Q: What does rev-vdW-DF2 give for a Rh(Cu) center (next to 6 Ag and 6 Cu) in rhombohedral Ag₃Cu₂Al₂ (R3m) (1 in every 8 substituted)?
A: The density of states within about 0.4 eV of the Fermi level is 0.323 states/eV per atom.

Q: What does r²SCAN give for the tetragonal MoIr₂Al (110) surface (P4/mmm) (4.0-Å-thick slab)?
A: The mean distance to the nearest neighbour is 2.565 Å, the distance between the film's outermost nuclei is 2.306 Å and the shortest distance between two atoms is 2.562 Å.

Q: What does PBEsol+SOC give for a neutral V(Al) center (site 7 of 8) in monoclinic Al₈PAs₅Sb₂ (Pm) (64-atom supercell) (remark: doubtful: the moment doesn't fit the electron count, so bands are partly filled on this k-mesh)?
A: The net spin moment of the cell is 0.683 μB, the largest spin moment on one atom is 0.131 μB and the largest orbital moment on one atom, in size is 0.003 μB.

Q: What does v2-sregTM give for Mg4Zn3 (P6/mmm)?
A: The density of states within about 0.4 eV of the Fermi level is 0.327 states/eV per atom.

Task: estimate the vdW-DF-cx result for the orthorhombic YGeBi (001) surface (Cmcm) (8.3-Å-thick slab).
Answer: work function 3.51 eV

Task: estimate the BEEF-vdW result for the tetragonal Sr₂Ti₂Bi₂OF₂ (100) surface (I4/mmm) (6.1-Å-thick slab).
Answer: theoretical band gap 0.00 eV

Task: estimate the r²SCAN+D3(BJ)-ATM result for a Pt(Ta) center (13-fold site) in tetragonal Ta₂Se (P4/nmm) (1 in every 16 substituted).
Answer: density of states within about 0.4 eV of the Fermi level 0.472 states/eV per atom

Q: What does PBEsol give for rhombohedral Ti₃N (R3̄c)?
A: The bulk modulus is 167 GPa.

Q: What does r²SCAN give for hexagonal Y₃Au₅ (P6̄2m)?
A: The density of states within about 0.4 eV of the Fermi level is 0.580 states/eV per atom, the shear modulus (Hill average) is 34.19 GPa, the Young's modulus (Hill average) is 92.10 GPa, the elastic constant C11 is 154.0 GPa, the elastic constant C12 is 88.49 GPa and the elastic constant C13 is 73.14 GPa.

Task: estimate the HSE06 result for tetragonal BeCdSe₂ (P4̄m2).
Answer: theoretical widest gap near the Fermi level 2.475 eV and theoretical gap between filled and empty levels 2.475 eV

Q: What does PBEsol give for cubic TiTaNbIr (F4̄3m)?
A: The lowest optical phonon at the zone centre (negative if imaginary) is 157.2 cm⁻¹.

Q: What does HSE06 give for an Au(Pd) center (14-fold site) in orthorhombic Pd₃B (Pnma) (1 in every 24 substituted)?
A: The density of states within about 0.4 eV of the Fermi level is 0.277 states/eV per atom.

Q: What does r²SCAN+SOC give for an In(Ir) center in rhombohedral RuIrNi₂Al₄ (R3̄m) (1 in every 4 substituted)?
A: The substitution energy is 3.64 eV.

Q: What does GW (G0W0@r²SCAN) give for the orthorhombic indium tantalate (100) surface (Cmmm) (6.8-Å-thick slab)?
A: The theoretical smallest direct gap is 4.263 eV.

Q: What does r²SCAN give for Zr2NiSi2 (C2/m)?
A: The energy of formation is -0.97 eV/atom.

Task: estimate the PBEsol result for tetragonal HfAu₅Zn₄ (P4/mmm).
Answer: volume 16.0 Å³/atom

Q: What does vdW-DF-cx give for Sb substituting for Te in Ti3S5Te (P3m1) (1 in 4) (remark: doubtful: it includes the strain energy of another functional's geometry)?
A: The substitution energy is 0.73 eV.

Q: What does r²SCAN give for a Bi(Ti) center (site 2 of 3) in trigonal Ti₁₀Ga₆N (P3̄1m) (1 in every 20 substituted)?
A: The density of states within about 0.4 eV of the Fermi level is 0.774 states/eV per atom.

Q: What does r²SCAN+D3(BJ)-ATM give for an Au(Mg) center in tetragonal Mg₂ZrO₄ (I4₁/amd) (1 in every 8 substituted) (remark: doubtful: it includes the strain energy of another functional's geometry)?
A: The substitution energy is 7.88 eV.

Experimentally, ScAu2Al (Fm-3m) has a = 6.526 Å (polycrystal, powder X-ray diffraction).
Task: estimate the r²SCAN result for Heusler ScAu₂Al.
Answer: lattice constant a 6.549 Å

Task: estimate the HSE06 result for 2H-tungsten telluride (P6₃/mmc).
Answer: theoretical smallest direct gap 1.352 eV

Experimentally, K2CdSnS4 (monoclinic) has a density of 3.209 g/cm³ (X-ray density).
Q: What does HSE06 give for tetragonal K₂CdSnS₄ (I4̄)?
A: The lattice constant a is 7.236 Å, the lattice constant c is 9.042 Å, the density is 3.069 g/cm³, the mean distance to the nearest neighbour is 2.616 Å and the shortest distance between two atoms is 2.398 Å.

Task: estimate the PBEsol result for the monoclinic LaPdCuSn₂ (100) surface (P2₁/m) (9.1-Å-thick slab).
Answer: work function 4.16 eV

Q: What does PET-OMAD-S+D3(BJ) (machine-learned potential) give for trigonal CsRb₂Na₁₅As₆ (P31m)?
A: The highest zone-centre vibration of the computed cell is 230.6 cm⁻¹ and the energy of mixing from RbNa5As2 and CsNa5As2 in the P3m1 structure is 2.052 meV/atom.